Calculated properties

formula	space group	case	theory	remark	highest Γ-point phonon frequency [cm^-1]	experiment
NbHg	Pmma, #51	-	SevenNet-l3i5 (machine-learned potential)	doubtful: it relaxed to a cell whose proportions differ from the given one's by over 8%; without LO-TO splitting	186	-
B2 TiRu	-	-2.4% biaxial strain in the (001) plane	GGA-PBE	without LO-TO splitting	237	-
zirconium titanate	Pmma, #51	-4.5% biaxial strain in the (001) plane	GGA-PBEsol	without LO-TO splitting	762	unstrained ZrTiO4 (alloy, Pbcn): highest zone-centre phonon = 799 cm⁻¹ (Raman spectroscopy)
Al2TaNbSe8	C2/m, #12	-	SevenNet-0 (machine-learned potential)	without LO-TO splitting	366	-
Hg3Zn5Te8	P3m1, #156	-	Stillinger-Weber (force field)	without LO-TO splitting	272	-
Co5NiGe3Si3	Imm2, #44	-	SevenNet-l3i5 (machine-learned potential)	doubtful: it relaxed to a cell whose proportions differ from the given one's by over 8%; without LO-TO splitting	318	-
ceria (cerium(IV) oxide)	Fm-3m, #225	-	PBE+D3(BJ)	without LO-TO splitting	409	highest zone-centre phonon = 464 cm⁻¹ (cubic fluorite, ceramic, 300 K, Raman scattering)
elemental silicon	-	-	GGA-PBEsol	without LO-TO splitting	509	highest zone-centre phonon = 520 cm⁻¹ (Raman scattering)
KLiTe2	P6_3/mmc, #194	-	PW91	without LO-TO splitting	185	-
GePb3C3Sn	R3m, #160	-	PET-OMAD-S (machine-learned potential)	without LO-TO splitting	591	-
InGaSb2	P3m1, #156	-	MACE-MPA-0+D3(BJ) (machine-learned potential)	without LO-TO splitting	204	-
cubic tripotassium antimonide	-	at 0.5 GPa	MACE-MPA-0 (machine-learned potential)	without LO-TO splitting	130	-